Simulation summary

cubic AlSb, substitutional vanadium impurity at the aluminum site, 1/16 substitution | HSE06 | substitution energy E_sub 0.80 eV
Zn3V2O8 in Cmce, substitutional copper impurity at the vanadium site (Cu_V), 1/4 substitution | r²SCAN50 (remark: doubtful) | calculated max. energy gap near EF 6.222 eV | calculated HOMO-LUMO gap 6.222 eV; vs experiment: undoped Zn3V2O8 (Cmce): band gap 2.96 eV (powder, UV-vis absorption edge with integrating sphere)
BaSrNi2Pb6 in Amm2 | HSE06 | calculated band gap Eg 0.00 eV
CdI2 in P-3m1, substitutional indium impurity at the cadmium site (In_Cd) (site 3 of 3), 1/12 substitution | r²SCAN+D3(BJ) | net magnetic moment of the simulation cell (spin only) 1 μB | largest local spin magnetic moment μ_spin 0.321 μB